Relaxed structures from a DFT study of Zn on Ca's site in CaF2 (Fm-3m)

They can include metastable forms and reference structures, such as a clean host or a free molecule. Learned potentials proposed many of the starting structures, and made any amorphous part.

A periodic cell (Ca19F40Zn), relaxed in r2SCAN with forces of up to 0.12 eV/Å left:
60
Lattice="-2.7192 5.4383 8.1575 8.1575 5.4383 2.7192 -8.1575 5.4383 -2.7192" pbc="T T T"
F -4.088 4.073 -1.358
F -6.85 6.742 -1.419
F -4.089 6.805 -1.358
Zn 0.011 0.008 0.004
Ca -2.697 2.697 0.004
Ca -5.448 5.439 -0.024
Ca 0 5.439 0.001
Ca -2.698 8.181 0.004
F -6.792 6.798 1.34
F -1.297 9.577 1.305
F 1.308 9.573 1.301
F -4.074 4.076 1.363
F -1.357 4.07 1.367
F 1.367 4.069 1.358
F -4.075 6.801 1.364
F -1.356 6.809 1.367
F 1.367 6.808 1.358
F -4.058 9.518 1.364
Ca 0.003 2.696 2.698
Ca -2.723 5.439 2.723
Ca 2.723 5.439 2.724
Ca -5.437 8.159 2.72
Ca 0.004 8.182 2.698
Ca -2.694 10.877 2.709
F 6.857 6.742 4.027
F -1.358 4.073 4.09
F 1.363 4.076 4.076
F -4.082 6.798 4.1
F -1.358 6.805 4.089
F 1.363 6.802 4.076
F 4.099 6.798 4.084
F -6.817 9.518 4.075
F -4.081 9.515 4.083
F -1.36 9.511 4.069
F 1.365 9.518 4.06
F -9.578 9.576 4.134
F -4.081 12.24 4.083
F -1.359 12.243 4.07
Ca 2.72 8.158 5.439
Ca -5.441 10.877 5.435
Ca 0.005 10.877 5.436
Ca -0.023 5.439 5.45
Ca -2.721 8.136 5.461
Ca -2.722 13.619 5.46
F -1.417 6.744 6.849
F 1.341 6.798 6.794
F -4.084 9.507 6.8
F -1.361 9.509 6.792
F 1.356 9.514 6.796
F 4.075 9.519 6.818
F -4.085 12.246 6.801
F -1.361 12.247 6.792
F 1.357 12.24 6.795
F -4.023 6.739 6.861
Ca -0.021 8.134 8.155
Ca 2.731 10.877 8.182
Ca -0.021 13.62 8.155
F 1.37 9.511 9.517
F 1.372 12.243 9.517
F 4.133 9.575 9.579
